YMnSi (Pnma, #62), Si_{Mn}×, 24-atom cell by HSE06 -> electronic density of states near the Fermi level (within about 0.4 eV) 0.440 states/eV per atom, spin polarisation near the Fermi level -7.44 %, M_tot per cell 3.063 Bohr magnetons, maximum spin magnetic moment on a single atom 4.126 Bohr magnetons
Na2AgTl3S6 (C2/m, #12) by PBEsol+D3(BJ) (remark: doubtful: it includes the strain energy of another functional's geometry) -> formation energy from the elements -0.51 eV per atom
HfFe2Ge (Fm-3m, #225) by r2SCAN -> wavenumber of the lowest-lying optical phonon at the Brillouin zone centre (negative if imaginary) 197.4 cm^-1
Si4C3Ge (010) surface (Pmc21, #26), 11.3 Å film by HSE06 -> average nearest-neighbor distance 1.929 angstrom, extent of the slab's atomic coordinates along the surface normal 10.41 angstrom, shortest interatomic distance 1.747 angstrom
HgPb2Br4 (110) surface (C2/m, #12), 8.4 Å film by HSE06 -> calculated smallest direct gap 3.265 eV
CaCu6O8 (Fm-3m, #225) by r2SCAN -> electronic density of states near the Fermi level (within about 0.4 eV) 0.448 states/eV per atom
Sc2AgGa (Fm-3m) by r2SCAN+rVV10 -> electronic density of states near the Fermi level (within about 0.4 eV) 0.694 states/eV per atom
LaIr2In2 (I4/mmm), (100) surface, 4.3 Å film by vdW-DF-cx -> calculated band gap Eg 0.00 eV
SrCaMgAsSb (100) surface (Cmc21, #36), 4.5 Å film by HSE06 -> calculated smallest direct gap 0.954 eV
Co6Al5Ge (010) surface (Cmmm, #65), 6.0 Å film by HSE06 -> magnetic moment 0.59 μB/atom
SrAgVTe3 (001) surface (P21/m, #11), 9.4 Å film by r2SCAN -> average nearest-neighbor distance 2.837 angstrom, extent of the slab's atomic coordinates along the surface normal 7.219 angstrom, shortest interatomic distance 2.687 angstrom
CuZnBi, Sn_{Bi} in a sheet, 1 in 8 by HSE06 (remark: doubtful: it includes the strain energy of another functional's geometry) -> energy of substitution 0.39 eV
LaRuNAs (P4/nmm, #129) by MVS -> electronic density of states near the Fermi level (within about 0.2 eV) 0.366 states/eV per atom
9M-BaIrO3, Cu_{Ir} (site 2 of 4), 1 in 6 by r2SCAN -> electronic density of states near the Fermi level (within about 0.4 eV) 0.365 states/eV per atom, spin polarisation near the Fermi level -42.62 %, M_tot per cell 5.995 Bohr magnetons, maximum spin magnetic moment on a single atom 0.830 Bohr magnetons
LiCa3SbO6 (R-3c, #167), Sn_{Sb}, 1 in 4 by v2-sregTM -> M_tot per cell 1 Bohr magnetons, maximum spin magnetic moment on a single atom 0.072 Bohr magnetons
YSc2Ir3 (P4/mmm, #123) by PET-OMat-S (machine-learned potential) -> modulus of rigidity (Hill average) 61.20 GPa, aggregate Young's modulus Y (VRH) 161.4 GPa, second-order elastic constant C11 217.5 GPa, second-order elastic constant C12 110.3 GPa, second-order elastic constant C13 112.4 GPa, second-order elastic constant C33 231.6 GPa
FeCr2S4 (001) surface (C2/m, #12), 10.2 Å film by HSEsol -> maximum spin magnetic moment on a single atom 3.335 Bohr magnetons
tetragonal zircon BiVO4, Co_{Bi}, 1 in 8 by r2SCAN -> M_tot per cell 4 Bohr magnetons, maximum spin magnetic moment on a single atom 3.008 Bohr magnetons
CuNiP (F-43m, #216), Zn_{Ni}, 1 in 8 by PBEsol -> energy of substitution 0.70 eV
ThCr2Si2-type GdIr2Si2 (100) surface, 8.1 Å film by PBEsol (remark: not the ground state) -> average nearest-neighbor distance 2.491 angstrom, extent of the slab's atomic coordinates along the surface normal 6.365 angstrom, shortest interatomic distance 2.335 angstrom
VRh (Cmmm, #65) by r2SCAN -> volume per atom 13.4 A^3/atom [experiment: VRh (P4/mmm): volume 13.58 Å³/atom (diffraction)]
KNa3Ag2SbBi (Pm, #6) by PBEsol -> mean bond length at the Na site for 15-fold coordination 3.651 angstrom, mean bond length at the K site for 15-fold coordination 3.658 angstrom
Na2PtSe2 (100) surface (Cmc21, #36), 7.4 Å film by HISS -> ionisation energy 5.04 eV
BaPtAl6 (P4/mmm), neutral Ba vacancy, 32-atom cell by r2SCAN -> average displacement of first-nearest-neighbor atoms away from the defect site -0.048 angstrom, max. displacement of host atoms 0.136 angstrom